Simulation summary

[CAM-B3LYP] CdAgCsO₂ [C2/m]: bulk modulus = 41 GPa
[MACE-MPA-0+D3(BJ) (machine-learned potential)] ZnCdMgTe₃ [P1]: bulk modulus = 44 GPa
[SevenNet-l3i5 (machine-learned potential)] Al₃Cu₃Ni₂ [P6̄2m]: bulk modulus = 143 GPa
[PBEsol] NiCrBaAs₂ [I4̄m2]: bulk modulus = 73 GPa
[PBEsol] ZrLi₂Cs₂Se₄ [C222]: bulk modulus = 17 GPa
[PBEsol] YRh2Ga3 [P6/mmm]: bulk modulus = 141 GPa
[PET-MAD-S 1.6+D3(BJ) (machine-learned potential)] ZnHgMg₂S₄ [R3m]: bulk modulus = 63 GPa
[MACE-MPA-0 (machine-learned potential)] Mg2AlIn3O8 [R-3m]: bulk modulus = 140 GPa
[PET-OMAD-S (machine-learned potential)] Mo₂TaHf [P4/mmm]: bulk modulus = 171 GPa
[PBEsol] Al₂ScCNO [R3̄m]: bulk modulus = 187 GPa
[HSE12s] ZnAuZr₂ [P4/mmm]: bulk modulus = 115 GPa
[PET-OMat-S (machine-learned potential)] Y2CoCuC [P4/mmm]: bulk modulus = 109 GPa
[PET-OMAD-S (machine-learned potential)] Ag₂YMg [Fm3̄m]: bulk modulus = 70 GPa
[PBEsol] scheelite-type scandium orthovanadate: bulk modulus = 172 GPa; vs experimental value: ScVO4 (zircon, I41/amd): bulk modulus = 178 GPa (300 K, high-pressure powder XRD)
[HSE06] Li₃PTe₄ [P4̄3m]: bulk modulus = 7 GPa
[PBEsol] MgLa₂Ca [P4mm]: bulk modulus = 25 GPa
[EAM (force field)] Al₄NiCo₅Mo₂ [I4/mmm] (remark: doubtful: it relaxed to a cell whose proportions differ from the given one's by over 8%): bulk modulus = 110 GPa
[MACE-MPA-0 (machine-learned potential)] AgTaHf [P4/nmm]: bulk modulus = 124 GPa
[PBEsol+D3(BJ)] CsRb2P [Fm-3m]: bulk modulus = 20 GPa
[PBEsol] PdTiGeSi [Pmn2₁]: bulk modulus = 139 GPa
[PET-MAD-S 1.6 (machine-learned potential)] Al₃MoTi₂ [Cmmm]: bulk modulus = 121 GPa
[PBEsol] Na₂Cs₂SIBr [I4mm]: bulk modulus = 11 GPa
[PET-OMat-S (machine-learned potential)] ZnCdMg₂Se₄ [P3m1]: bulk modulus = 47 GPa
[PET-OMat-S (machine-learned potential)] VSrP₂O₈ [C2/m]: bulk modulus = 70 GPa